Simulation summary

Crystal	Space group	Case	Method	Result	experiment
monoclinic K3Ag2AuAs2	No. 12	-	GLLB-SC	computed smallest direct gap 2.283 eV	-
trigonal Cd2Zn4S5Te	No. 143	-1.5% biaxial strain in the (0001) plane	DFT-HSE06	computed smallest direct gap 2.656 eV	-
orthorhombic SrAu2GeO4	No. 23	-	GW (G0W0 from r2SCAN)	computed smallest direct gap 2.542 eV; median energy of the optical transitions 7.230 eV	-
monoclinic C10H8I2N2Pt	No. 15	-	r2SCAN+D3(BJ)	computed smallest direct gap 1.812 eV	-
monoclinic Hf2ZrS3Se3	No. 8	-	HSE06+D3(BJ)	computed smallest direct gap 1.468 eV	-
Ba5SrTi4O14	Amm2	-	DFT-PBEsol	computed smallest direct gap 1.905 eV	-
trigonal Ac2SiBr2	No. 164	-	SCAN0	computed smallest direct gap 1.694 eV	-
B1 PbTe	-	+1.2% shear strain between [110] and [001]	HISS	computed smallest direct gap 1.266 eV; energy relative to the unstrained cell 0.260 meV/atom; shear stress 0.205 GPa	unstrained PbTe (rocksalt, Fm-3m): smallest direct gap 0.32 eV (300 K)
Pb3CdSSe3	Imm2	+1% uniaxial strain along [100]	M06-SX	computed smallest direct gap 1.715 eV	-
cubic ordered Cd0.25Hg0.75S	No. 215	+3% biaxial strain in the (110) plane	r2SCANh	computed smallest direct gap 0.530 eV	-
LuSF	R-3m	-	DD-PBE0	computed smallest direct gap 4.792 eV	-
triclinic Cd2SiGeP3Bi	No. 1	-	DFT-PBEsol	computed smallest direct gap 0.373 eV	-
stannite CuMn2InSe4	-	-	DFT-HSE06	computed smallest direct gap 1.900 eV; hole mass (harmonic mean over directions) 0.547 m_e; largest spin moment on one atom 4.512 μB	-
orthorhombic NaAgSe	No. 67	-	DD-RSH-CAM	computed smallest direct gap 3.956 eV	-
kesterite Cu2HgSnS4	-	-	HSE12s	computed smallest direct gap 0.867 eV	Cu2HgSnS4 (I-42m): band gap 0.83 eV (powder, UV/Vis/NIR diffuse reflectance)
monoclinic SnGe5Se12	No. 5	-	DFT-HSE06	computed smallest direct gap 2.593 eV	-